Computed values

We ran EAM (force field) on tetragonal Pd₅Co₃ (P4/mmm, no. 123) (remark: without LO-TO splitting) and found that its highest-frequency Γ mode without LO–TO splitting is 253 cm-1.

When orthorhombic Sn₂Pt₅Ag₅ (Pmmm, no. 47) is calculated with SevenNet-0 (machine-learned potential) (remark: without LO-TO splitting), the highest-frequency Γ mode without LO–TO splitting is 150 cm-1.

When tetragonal CdFe₂Ti (P4/mmm, no. 123) is calculated with r2SCAN (remark: doubtful: it relaxed to a cell whose proportions differ from the given one's by over 8%; without LO-TO splitting), the highest-frequency Γ mode without LO–TO splitting is 254 cm-1.

We ran PET-MAD-S 1.6 (machine-learned potential) on orthorhombic GeSn₆C (Amm2, no. 38) (remark: without LO-TO splitting) and found that its highest-frequency Γ mode without LO–TO splitting is 497 cm-1.

We ran HSE06 on tetragonal Bi₄LiPt₃Sr₂ (P-4m2, no. 115) (remark: without LO-TO splitting) and found that its highest-frequency Γ mode without LO–TO splitting is 337 cm-1.

We ran PET-OMat-S (machine-learned potential) on α-cristobalite GeO₂ (P4₁2₁2, no. 92) (remark: without LO-TO splitting) and found that its highest-frequency Γ mode without LO–TO splitting is 889 cm-1. In experiments on GeO2 (rutile, P42/mnm), the highest zone-centre phonon is 870 cm⁻¹ (single crystal, nonpolarized backscattering Raman).

We ran r2SCAN on Rb2K2MgP2 (R-3m) (remark: without LO-TO splitting) and found that its highest-frequency Γ mode without LO–TO splitting is 478 cm-1.

We ran PBEsol on TaWCr2C4 (C2/m) (remark: without LO-TO splitting) and found that its highest-frequency Γ mode without LO–TO splitting is 708 cm-1.